Calculated properties

Compound	Space group	System	Theory	Remark	Result	experiment
Al₂NbTi	P4/mmm	-	hybrid DFT (HSE06)	-	enthalpy of formation -0.45 eV/atom	-
AuAlSeS	P2	-	DFT-PBEsol	-	electron effective mass m* 0.31 m0	-
CdBeO₂	I4̄2d	at 12 GPa	DFT (r2SCAN)	-	unit-cell edge length a 4.641 angstrom; c lattice constant 7.137 angstrom; density ρ 6.630 g/cm^3; average nearest-neighbor distance ⟨dNN⟩ 1.762 angstrom	-
Al₃Ga₃TeSe₂S₃	P31m	-	HSE06+D3(BJ)	-	enthalpy of formation -0.78 eV/atom	-
InGa2Al3Sb6	Pmm2	-	MS-PBEl	-	mean atomic volume 30.6 A^3/atom	-
NiPdFe₂Mn₂	P2/m	-	DFT-PBEsol	doubtful	polycrystalline longitudinal sound velocity 5.795 km/s; transverse elastic wave velocity in the polycrystal 3.542 km/s; θD from elastic constants 520.9 K	-
NiC₂N₂S₂	C2/m	-	optB88-vdW	-	enthalpy of formation 0.08 eV/atom	formation enthalpy 22.8 kcal/mol (298 K)
ScIrGa2	Cmcm	at 1.5 GPa	hybrid DFT (HSE06)	-	mean atomic volume 16.6 A^3/atom	-
ordered Mg₀.₄Cd₀.₄Hg₀.₂Te	Imm2	-	hybrid DFT (HSE06)	-	theoretical minimum direct energy gap 1.809 eV	-
Hg₂CdMg₃S₆	C2/m	-	DSH	-	theoretical minimum direct energy gap 3.224 eV	-
ZnSe (zinc selenide)	-	+1.12% shear strain between [110] and [001]	DFT-PBEsol	without LO-TO splitting	maximum zone-center phonon frequency (no LO-TO splitting) 211 cm^-1	unstrained ZnSe (zincblende, F-43m): highest zone-centre phonon 207 cm⁻¹ (Raman scattering)
TiGeO₄	I4̄m2	-2.4% biaxial strain in the (001) plane	rev-vdW-DF2	-	strain energy per atom 11.08 meV per atom; mean in-plane normal stress in the tension-positive convention -6.656 GPa	-